Calculated properties

Compound & Symmetry & measured & Theory & Remark & E_f [eV/atom] \\
\hline
PtPd2NiSi4 & Pm & - & DFT (PBEsol) & - & -0.63 \\
RuCoWZr3Si3 & Pm, #6 & - & MACE-MPA-0 (machine-learned potential) & - & -0.78 \\
chalcostibite CuSbS2 & - & formation enthalpy = -127 kJ/mol (at 298 K, by electromotive force measurements) & DFT (PBE) & - & -0.25 \\
zircon VErO4 & - & - & r2SCAN meta-GGA & doubtful: it includes the strain energy of another functional's geometry & -3.11 \\
RuMoSr2Ba2O8 & Amm2, #38 & - & r2SCAN meta-GGA & - & -2.57 \\
Hf3Ti2SiC6 & P31m & - & PET-OMAD-S (machine-learned potential) & - & -0.37 \\
CdHf2 & I4/mmm, #139 & - & DFT-LDA & doubtful: it includes the strain energy of another functional's geometry & -0.08 \\
PbSn2Mg3S3Se3 & Cm, #8 & - & PET-OMat-S (machine-learned potential) & - & -0.85 \\